{"compound": "CoZnSe2", "space_group": "No. 8", "method": "LDA", "magnetic moment per atom [μ_B/atom]": 0.00}
{"compound": "TaBGe2", "space_group": "No. 160", "system": "lattice fixed to that of VBGe2", "method": "PBE", "density of electronic states g(E) within roughly 0.2 eV on either side of the Fermi level [states/eV per atom]": 0.479, "mean carrier speed at the Fermi energy [10⁵ m/s]": 5.728}
{"compound": "MgAl2ZrO6", "space_group": "R32", "system": "at 3 GPa", "method": "PBE", "theoretical smallest valence-to-conduction band gap at the same k-point [eV]": 3.770}
{"compound": "MnTiO3", "space_group": "Imma", "method": "PBEsol", "remark": "not the ground state", "V/N [Å3/atom]": 10.4, "measured": "MnTiO3 (R-3): volume = 10.89 Å³/atom (diffraction)"}
{"compound": "rhombohedral KNbO3", "space_group": "R3m", "system": "-1% biaxial strain in the (0001) plane", "method": "PBE", "remark": "doubtful", "hole effective mass mh* harmonically averaged over directions [m0]": 1.776}
{"compound": "WC-type NbN", "method": "PW91+SOC", "density of electronic states g(E) within roughly 0.2 eV on either side of the Fermi level [states/eV per atom]": 0.117}
{"compound": "Mg3Cd3SeTe5", "space_group": "No. 156", "method": "PBEsol+D3(BJ)", "theoretical energy band gap [eV]": 1.03}
{"compound": "NbMoS4", "system": "two-dimensional crystal, uniaxial strain of +2% in the sheet plane, transverse to the shortest primitive vector", "method": "LDA", "density of electronic states g(E) within roughly 0.2 eV on either side of the Fermi level [states/eV per atom]": 0.482}
{"compound": "LiCuB2C2", "space_group": "No. 44", "system": "+1.6% uniaxial strain parallel to [001]", "method": "PBEsol", "total energy per atom referenced to zero strain [meV atom⁻¹]": 3.116, "uniaxial tensile stress (negative in compression) [GPa]": 7.955}
{"compound": "rutile HfO2", "system": "+1.2% uniaxial strain parallel to [100]", "method": "r2SCAN", "average ε∞": 4.366, "measured": "unstrained HfO2 (phase not stated): electronic permittivity = 4 (refractive index squared)"}
{"compound": "La2CoNi", "space_group": "No. 160", "system": "under 6 GPa pressure", "method": "PBEsol", "density of electronic states g(E) within roughly 0.2 eV on either side of the Fermi level [states/eV per atom]": 1.241}
{"compound": "open-framework Si (Si24)", "space_group": "No. 63", "system": "ε_biax = -1.5% in the (001) plane", "method": "PBE", "V/N [Å3/atom]": 21.6, "measured": "unstrained Si (Fd-3m): volume = 20.02 Å³/atom (298 K, diffraction)"}